Compound & Symmetry & Case & experimental value & Theory & Remark & Result \\
\hline
Al$_4$NP$_3$ & Amm2, orthorhombic & - & - & r2SCAN0 & - & calculated energy gap 1.4 eV \\
NbCo$_2$Zn & Fm$\bar{3}$m, cubic & +1.2% equibiaxial strain in (001) & - & LDA & doubtful & strain energy -0.134 meV per atom; mean in-plane normal stress in the tension-positive convention 0.392 GPa \\
Sr$_2$Sc$_3$InO$_8$ & Cm, monoclinic & +2.25% equibiaxial strain in (100) & - & HSE06 & - & largest O–ligand distance in the first coordination shell 2.318 Å; out-of-plane strain normal to (100) -1.760 % \\
Mg$_4$HfAg & P4/mmm, tetragonal & - & - & AM05+SOC & - & volume 20 Å³ per atom \\
Sc$_3$Pd$_2$Ag & P4/mmm, tetragonal & - & - & MACE-MPA-0 (machine-learned potential) & - & volume 19 Å³ per atom \\
ScHf3C2S2 & P3m1 & - & - & BEEF-vdW & - & formation enthalpy -1.4 eV atom⁻¹ \\
HfZrTi$_2$Ni$_4$Ge$_4$ & Pm, monoclinic & - & - & HSE06 & - & mean Hf–neighbor distance (4 nearest neighbors) 2.506 Å; mean Zr–neighbor distance (4 nearest neighbors) 2.508 Å \\
Sr$_5$Se$_4$Te & I4/m, tetragonal & - & - & PBEsol & - & mean long-wavelength refractive index 2.362; Δn (n$_e$ − n$_o$) -0.001 \\
Cu$_2$MoBr$_6$ & R$\bar{3}$, rhombohedral & - & - & rVV10 & - & electronic density of states near the Fermi level (within about 0.2 eV) 0.531 states/eV per atom; spin polarisation of the electronic states near the Fermi level 97.86 %; largest single-site spin moment (m$_{max}$) 1.793 μ_B \\
Pb$_3$ZnS$_3$Te & R3m, rhombohedral & - & - & HISS & - & calculated energy gap 1.3 eV \\
Ti4AsSbBi2 & P2/m & - & - & r2SCAN & - & crystallographic density D$_x$ 7.792 g/cm3; average nearest-neighbour interatomic distance 2.644 Å; cell parameter a 6.826 Å; unit-cell parameter b 3.862 Å; lattice constant c 6.901 Å; β angle of the conventional unit cell 109.2 degrees \\
Mg$_2$Sc$_2$Cu & I4/mmm, tetragonal & under uniaxial strain of -1% in the [100] direction & - & r2SCAN & doubtful: two programs disagree under PBEsol & lattice constant c 19.42 Å \\
TiNbAl$_2$ & Pmn2$_1$, orthorhombic & - & - & AM05 & - & calculated energy gap 0.0 eV \\
SrAgSn$_3$ & I4mm, tetragonal & - & - & optB88-vdW & - & electronic density of states near the Fermi level (within about 0.2 eV) 0.308 states/eV per atom \\
cubic titanium disulphide & - & - & TiS2 (C6, P-3m1): density 3.27 g/cm³ & PBEsol & - & cell parameter a 9.619 Å; crystallographic density D$_x$ 3.343 g/cm3; average nearest-neighbour interatomic distance 2.405 Å; shortest center-to-vertex distance in the Ti coordination polyhedron 2.405 Å; largest Ti–ligand distance in the first coordination shell 2.405 Å \\
HfPtO$_4$ & I4$_1$md, tetragonal & - & - & r2SCAN & - & formation enthalpy -2.1 eV atom⁻¹ \\
dibarium stannate & P2$_1$/m, monoclinic & at 4 GPa & - & LDA & - & calculated minimum direct energy gap 2.843 eV \\
sodium lithium sulfate & I$\bar{4}$, tetragonal & - & - & HSE06 & without LO-TO splitting & highest optical phonon frequency at Γ 1143 cm^-1 \\
Ta$_4$N$_3$ & I4/mmm, tetragonal & under uniaxial strain of +0.8% in the [001] direction & - & r2SCAN & - & cell parameter a 4.374 Å; lattice constant c 8.646 Å; crystallographic density D$_x$ 15.38 g/cm3; average nearest-neighbour interatomic distance 2.174 Å; shortest center-to-vertex distance in the Ta coordination polyhedron 2.161 Å; largest Ta–ligand distance in the first coordination shell 2.320 Å \\
KSnSe$_2$S & P$\bar{1}$, triclinic & - & - & r2SCAN & - & crystallographic density D$_x$ 3.749 g/cm3; average nearest-neighbour interatomic distance 2.619 Å; cell parameter a 6.943 Å; unit-cell parameter b 6.984 Å; lattice constant c 7.897 Å; mean nearest-neighbour (NN) separation for sulfur 2.104 Å \\
MnTiF6 & Fm-3m & - & - & DD-RSH-CAM & - & calculated energy gap 8.4 eV \\
AlP2 & P6/mmm & - & - & HSE06 & - & volume 15 Å³ per atom \\
Cd$_2$HgZnSTe$_3$ & Amm2, orthorhombic & - & - & PBEsol & - & volume 30 Å³ per atom \\
LaCo$_4$Al$_3$ & R$\bar{3}$m, rhombohedral & lattice parameters set to LaPt$_4$Al$_3$ values & - & PBEsol & - & lowest Γ-point phonon frequency excluding acoustic modes (imaginary reported as negative) 53.51 cm^-1 \\
silver monobromide & P4$_2$/mnm, tetragonal & - & AgBr (Fm-3m): band gap 2.5 eV (powder, UV-vis diffuse reflectance) & LDA & - & calculated energy gap 0.8 eV \\
ThOHCl & R$\bar{3}$m, rhombohedral & - & - & HSE06+D3(BJ) & - & electron effective mass 2.34 m_0 \\
LaPdMnGe$_2$ & I$\bar{4}$m2, tetragonal & +1% equibiaxial strain in (110) & - & AM05+SOC & - & net spin moment 0.8 μB/atom \\
Ti3In & I4/mmm & - & - & LDA & - & electronic density of states near the Fermi level (within about 0.2 eV) 1.001 states/eV per atom; average electron speed at the Fermi level 2.342 10⁵ m/s \\
LaCuZnGa2 & I-4m2 & - & - & PET-OMat-S (machine-learned potential) & - & compression modulus 75 GPa \\
TaMo$_3$Ni$_2$ & Fmm2, orthorhombic & - & - & HISS & - & electronic density of states near the Fermi level (within about 0.2 eV) 0.546 states/eV per atom \\
Sr$_3$InO & Pm$\bar{3}$m, cubic & - & - & HSE03 & - & lowest Γ-point phonon frequency excluding acoustic modes (imaginary reported as negative) 80.20 cm^-1 \\
3R-tungsten(IV) sulfide & - & -2.4% uniaxial deformation along [1$\bar{1}$00], cell otherwise fixed & - & HSE06+D3 & - & average nearest-neighbour interatomic distance 2.372 Å; shortest center-to-vertex distance in the S coordination polyhedron 2.372 Å; largest S–ligand distance in the first coordination shell 2.388 Å \\